Simulation summary

Ag2S (Cmcm)
functional: an optimally tuned hybrid (PBE-based)
tuned short-range Hartree–Fock exchange fraction: 20.6 %
spread Ω of the Wannier function used in the optimal tuning: 2.59 Å²

Co2NiGe2 (Pmma), (201) surface, no spin
functional: DFT-PBEsol
WF: 4.56 eV

Mn2VAl (Fm-3m)
functional: DFT (r2SCAN)
formation energy: -0.36 eV/atom

AlB2-type zirconium boride
functional: DFT-PBEsol
bulk modulus B: 251 GPa
experiment: bulk modulus = 240.1 GPa (single crystal, 300 K, rectangular parallelepiped resonance)